First-principles data

With HSE06, we obtain for Sr₄GeSeI₂ (P2/m) (constrained to the Sr₄GeTeI₂ lattice) a calculated band gap E_g of 0.8 eV. With PBEsol+DMFT, we obtain for cobalt(II) metasilicate (CoSiO₃) (Pmma) a calculated band gap E_g of 4.8 eV. Calculations on alpha-divanadium pentoxide (Pmmn) (uniaxially strained by +3% along [010]) with GW (G0W0@r2SCAN) yield a calculated band gap E_g of 3.5 eV. Experimentally, unstrained V2O5 (orthorhombic layered (Pmmn)) has an optical gap of 2.38 eV (optical reflectance). With HSE06, we obtain for CuSiAsTe (R3m) a calculated band gap E_g of 0.0 eV. Calculations on TaV2CN2 (Cm) (on the lattice of TaNb2CN2) with PBEsol+DMFT yield a calculated band gap E_g of 0.0 eV. Calculations on TiMoAlN (P-6m2) with MS-B86bl yield a calculated band gap E_g of 0.0 eV. With HSE06, we obtain for lead hexafluorozirconate (PbZrF₆) (Fm3̄m) a calculated band gap E_g of 7.0 eV. With r2SCAN+SOC, we obtain for Cd5Se4Te (I4/mmm) a calculated band gap E_g of 0.0 eV. In experiments on CdSe0.8Te0.2 (alloy, P63mc), the band gap is 1.56 eV (film, optical absorption). Calculations on zinc-blende GaN (F-43m) with LDA yield a calculated band gap E_g of 1.8 eV. In experiments on GaN (F-43m), the band gap is 3.3 eV (zincblende, 0 K). With TPSS, we obtain for beta-barium fluorozirconate (+3% (001) biaxial strain) a calculated band gap E_g of 6.7 eV. With LDA+SOC, we obtain for Ca₃MgO (Pm3̄m) a calculated band gap E_g of 0.0 eV. With TPSS, we obtain for MnAlSn (Pnma) (+0.8% (001) biaxial strain) a calculated band gap E_g of 0.5 eV. With HSE06, we obtain for AgCdVSO₃ (P1) a calculated band gap E_g of 3.1 eV. Calculations on HfRuAl2 (F-43m) with HSE06 yield a calculated band gap E_g of 0.5 eV. With BEEF-vdW, we obtain for MoAl₃ (Fmmm) a calculated band gap E_g of 0.0 eV. When MoAl3 (phase not stated) is measured, the band gap is 0 eV (metallic, no gap). With HSE06, we obtain for cadmium monosulfide (CdS) (P4₂/mnm) a calculated band gap E_g of 2.0 eV. Experiment gives CdS (phase not stated) a band gap of 2.42 eV (direct, bulk). Calculations on CdInGaSiO6 (R3) with r2SCAN yield a calculated band gap E_g of 2.6 eV. With PBE0, we obtain for stannite Cu₂HgGeS₄ (I4̄2m) (-0.5% (110) biaxial strain) a calculated band gap E_g of 1.8 eV. Experiment gives unstrained Cu2HgGeS4 (high-temperature orthorhombic, Pmn21) a band gap of 1.6 eV. Calculations on Cu₂GaAlSe₄ (I4̄) ([110]–[001] shear strain: +3.6%) with HSE06 yield a calculated band gap E_g of 1.7 eV. Experimentally, unstrained CuAl0.5Ga0.5Se2 (alloy) has a band gap of 2.21 eV (single crystal, 10 K, from A exciton series, wavelength-modulated reflectivity). Calculations on HgZn5S4Se2 (P3m1) with PBEsol+D3(BJ)+U yield a calculated band gap E_g of 1.1 eV. With PBEsol, we obtain for alpha-yttrium dicarbide ((001) plane strained biaxially by +2%, remaining dimensions unchanged) a calculated band gap E_g of 0.0 eV. As measured, unstrained YC2 (I4/mmm) has a band gap of 0 eV (a metal, no gap). With HSE06, we obtain for NaInHfF6 (P312) a calculated band gap E_g of 5.3 eV. Calculations on Ba₂LaTaO₆ (C2/m) with PBEsol yield a calculated band gap E_g of 3.6 eV. Calculations on CsCdAs (P4/nmm) with DD-r2SCANH yield a calculated band gap E_g of 1.0 eV. Calculations on Pb5SSe3Te (R3m) with TASK yield a calculated band gap E_g of 1.3 eV. Calculations on Ta₂ZnAl (Amm2) (+2% (001) biaxial strain) with HSE06 yield a calculated band gap E_g of 0.0 eV. With HSE06, we obtain for Sc4GeSe2P (P2/m) a calculated band gap E_g of 0.0 eV. With EV93, we obtain for Mg₂CdO₃ (Cmcm) (constrained to the Mg₂ZnO₃ lattice) a calculated band gap E_g of 1.8 eV. Calculations on La₂LuAlO₆ (P2₁/c) with HSE06 yield a calculated band gap E_g of 6.1 eV. With HSE06, we obtain for Si2Ge3C (Imm2) (+1% biaxial strain in the (001) plane) (remark: doubtful) a calculated band gap E_g of 0.3 eV. With HSE06, we obtain for Rb₂LaScS₄ (P3̄m1) a calculated band gap E_g of 3.1 eV. Calculations on TiTa₂Ru (F4̄3m) (external pressure of 9 GPa) with AM05 yield a calculated band gap E_g of 0.0 eV.